Simulation summary

- rhombohedral NbNi₄Al₃ (R3̄m, No. 166): r2SCAN meta-GGA elastic constant (C11) 293 GPa, elastic constant (C12) 121 GPa, elastic constant (C13) 134 GPa, elastic constant (C33) 291 GPa, elastic constant (C44) 61.8 GPa, elastic constant (C14) -37.4 GPa
- HgZrSe2 (R-3m): r²SCAN+rVV10 electrons per atom (filled shells, Hg 5d) 10, band centre from the valence band top (filled shells, Hg 5d) -5.01 eV, electrons per atom (filled shells, Zr 4d) 2.7, electrons per atom (filled shells, Se 4p) 4.5, band centre from the valence band top (filled shells, Se 4p) -2.77 eV
- ScMg2Au (Cmcm): r2SCAN meta-GGA resistivity times mean free path along worst axis 15.3 ×10⁻¹⁶ Ω m²
- tetragonal Hf₂ZrInC (P4/mmm, No. 123): r2SCAN meta-GGA interband ε2 (0.5 eV) 9.9, interband ε2 (0.75 eV) 19, interband ε2 (1 eV) 19, interband ε2 (1.25 eV) 16, interband ε2 (1.5 eV) 14, interband ε2 (2 eV) 13
- monoclinic AgZnSn (C2/m, No. 12): r2SCAN meta-GGA field gradient Vzz (Sn) 5.85 ×10²¹ V/m², field gradient's asymmetry (Sn) 0.41
- monoclinic C₆H₄BO₂Cl (C2/c, No. 15): r²SCAN+rVV10 volume 10.9 Å³/atom; vs measured: volume = 11.58 Å³/atom (120 K, diffraction)
- rhombohedral Y₂CrIr₃ (R3̄m, No. 166): r2SCAN meta-GGA resistivity times mean free path along worst axis 24.4 ×10⁻¹⁶ Ω m²
- orthorhombic SrBi₂Te₄ (Cmcm, No. 63): r²SCAN+rVV10 shifted to the HSE06 gap refractive index at long wavelengths 4.14, electronic permittivity 17.2, refractive index at 589 nm 5.61, birefringence at long wavelengths 0.448, birefringence at 589 nm 0.102, onset of direct absorption at 1 per μm 1.25 eV
- orthorhombic U₃PuN₄ (Cmmm, No. 65): r2SCAN meta-GGA sizes of spin moments (with spin-orbit coupling, Pu) 4.07 μB, net spin moment (with spin-orbit coupling) 3.12 μB per formula unit
- La2SbO2 (I4/mmm): r2SCAN meta-GGA formation energy -2.95 eV/atom
- CaRh3B2 (P6/mmm): r2SCAN meta-GGA permittivity at 633 nm (ε1) -0.70, permittivity at 633 nm (ε2) 18
- monoclinic AgTeO₄ (P2/m, No. 10): r²SCAN+rVV10 electron mass (along b) 1.3 m_e, electron mass (at 10° from [101]) 3.1 m_e, electron mass (at 10° from [10−1]) 14 m_e